Simulation summary

We ran r2SCAN+rVV10 on TlCl [P4/nmm] and found that its net magnetization is 0.00 μ_B/atom. We ran r2SCAN on monoclinic CuFe$_{5}$S$_{8}$ [C2] and found that its cell volume per atom is 20.1 Å^3/atom. We ran r2SCAN+U on cubic Cl$_{6}$CsMnTl [F-43m] and found that its largest atomic magnetic moment is 4.42 Bohr magnetons, its volume magnetization μ$_{0M}$ is 0.00 T and its magnetic energy difference ΔE = E$_{other}$ − E$_{FM}$ (lowest-energy other order) is -42 meV per magnetic atom. We ran HSE06 on cubic AgBiLi$_{2}$ [F-43m] and found that its cell volume per atom is 19.6 Å^3/atom. Experiment gives AgBiLi2 (F-43m) a volume of 19.10 Å³/atom (diffraction). When tetragonal ordered Cs$_{0.2}$K$_{0.8}$ [I4/mmm] is calculated with r2SCAN, the cell volume per atom is 90.7 Å^3/atom. When cubic ordered Na$_{0.5}$Li$_{0.5}$PbF$_{3}$ [Fm-3m] is calculated with r2SCAN, the high-frequency dielectric constant ε$_{∞}$ (r2SCAN) is 3.47. We ran PBE0 on tetragonal Ga$_{2}$La$_{2}$O$_{7}$Sr [I4/mmm] and found that its formation energy is -2.76 eV/atom. We ran r2SCAN on orthorhombic Be$_{2}$MnO$_{3}$ [Cmc2$_{1}$] and found that its largest atomic magnetic moment is 4.01 Bohr magnetons, its volume magnetization μ$_{0M}$ is 0.00 T and its magnetic energy difference ΔE = E$_{other}$ − E$_{FM}$ (lowest-energy other order) is -89 meV per magnetic atom. When monoclinic PtSnY$_{2}$ [P2$_{1}$/m] is calculated with a learned potential, on a structure that the potential relaxed and DFT didn't, the V$_{MLIP}$ (MLIP-relaxed geometry, not DFT-relaxed) is 24.32 Å^3/atom, the E$_{f}$ (MLIP energy and geometry, not DFT-relaxed) is -1.089 eV/atom and the MLIP energy above competing phases (MLIP-relaxed structure, no DFT relaxation) is 6 meV per atom. We ran r2SCAN on monoclinic Ca$_{2}$NbO$_{6}$W [P2$_{1}$/c] and found that its net magnetization is 0.00 μ_B/atom. When cubic Ca2Sn [Fm-3m] (start: r²SCAN) is calculated with G0W0 from r2SCAN, the minimum direct gap from r²SCAN-based G₀W₀ is 1.53 eV and the E$_{g}$,dir − E$_{g}$ (G0W0 on r2SCAN) is 0.22 eV. In experiments on Ca2Sn (Pnma), the band gap is 0.9 eV (298 K). We ran r2SCAN on monoclinic F$_{6}$FrHfRb [Cm] and found that its net magnetization is 0.00 μ_B/atom.